Calculated properties

[r2SCAN] PaRu₃C (space group Pm-3m): calculated band gap = 0.00 eV
[RPBE] PaAu₂Sn(110) (space group Fm-3m): adsorption energy of H by RPBE = -0.03 eV, adsorption energy of CO by RPBE = -0.75 eV, adsorption energy of H less that of CO by RPBE = 0.73 eV
[r2SCAN+rVV10] Sc₂RePt(311) (space group Fm-3m): surface energy = 1.96 J/m2
[r2SCAN+rVV10] Li2PbF6 (space group R-3): density-of-states mass of the electrons = 1.00 mₑ, electron mass in the lightest direction = 1.02 mₑ, electron mass in the heaviest direction = 1.06 mₑ, electrons' distance to the next band at their edge = 5.00 eV, density-of-states mass of the holes = 12.56 mₑ, hole mass in the lightest direction = 2.37 mₑ
[HSE06+D3] WO2F2 (space group Fmm2): calculated least direct gap = 5.72 eV, density = 6.56 g/cm³, energy above competing phases = -22 meV/atom
[Quantum ESPRESSO (PBE, equivalent core)] H–Si–Si(O)–H dimer with sulfur inserted into the dimer bond: O 1s shift = -1.19 eV, Si 2p shift of the left atom = 0.67 eV, Si 2p shift of the right atom = 1.20 eV
[r2SCAN, with faces that a learned potential relaxed and DFT didn't] PbErBiO4 (space group P42/m): formation energy of a 5 nm particle, from slabs that a learned potential relaxed and DFT didn't = -2.100 eV per atom
[r2SCAN] PrZr2F11 (space group Ibam) (remark: 4f moments left out): net moment = 0.00 μB/atom
[HSE06] Sr₂LuSbO₆ (space group C2/m): calculated band gap = 5.50 eV
[r2SCAN] CaPdCd (space group Pnma): net moment = 0.00 μB/atom
[PBE] Zr₆Au₂O (space group I4/mmm): volume = 19.4 Å³/atom
[r2SCAN+rVV10] Ba₂Pd₂BBr₂ (space group I4/mmm): density = 6.12 g/cm³, energy above competing phases = 166 meV/atom, cohesive energy = 4.50 eV/atom, states at Fermi level = 0.27 per eV per atom
[PBE] ZrNbN₂ (space group R-3m): volume = 11.4 Å³/atom
[r2SCAN+rVV10] Tl₂MgS₂(010) (space group Ibam): surface energy = 0.26 J/m2
[VASP (PBE)] HfN on 2.83 nm HfO2 and 0.5 nm SiO2, cap plane with 1 Al, oxygen plane with 2 C and 1 N: threshold voltage = 0.315 V, log10 of the gate leakage = -7.54 A/cm², channel charge = 5.67 10¹²/cm², effective work function = 4.52 eV
[PBE] PtHg₂ (space group P4/mmm): energy of formation = -0.08 eV/atom; vs measured: formation enthalpy -44.4 kJ/mol, or -0.1534 eV/atom (quoted)
[r2SCAN+rVV10] IrB2 (space group C2/m), (110) surface: surface energy = 1.63 J/m2
[r2SCAN] Tb₂CH₂ (space group P-3m1) (remark: 4f moments left out): net moment = 0.00 μB/atom
[HSE with spin-orbit coupling, exact exchange interpolated by composition] system of composition Ga₃InSb₄: height of the lowest X or L valley = 0.348 eV
[our DFT code (LDA)] type-B NiSi₂/Si interface at a doping concentration of 3 × 10²⁰ cm⁻³: electron barrier = 0.468 eV, work of separation = 2.77 J/m², Fermi level's depth in the slab's own bands = 0.00 eV, log10 of the n-type contact resistivity = -8.89 Ω cm², log10 of the p-type contact resistivity = -9.16 Ω cm²
[r2SCAN] Cd₂SCl₂ (space group I-42d): density = 4.63 g/cm³, energy above competing phases = 35 meV/atom, cohesive energy = 2.65 eV/atom
[r2SCAN-D4] laumontite-type SiO₂ incorporating 0 CF₂ bridging units: stiffness under even strain = 38.6 GPa, density = 1.82 g/cm³
[Quantum ESPRESSO (PBE, charged gate)] CCH|Ge1Si2|NC at +1.5% strain with 11×10¹² electrons per cm²: Stark shift of the gap = 91 meV
[PBE] NaBaPt(111) (space group F-43m): surface energy = 0.33 J/m2